Computed values

| compound | functional | calculated band gap [eV] | observed |
|---|---|---|---|
| tetragonal double perovskite Ba₂YTaO₆ | DD-RSH-CAM with spin-orbit coupling | 6.26 | Ba2YTaO6 (Fm-3m): band gap = 4.6 eV (powder, diffuse reflectance) |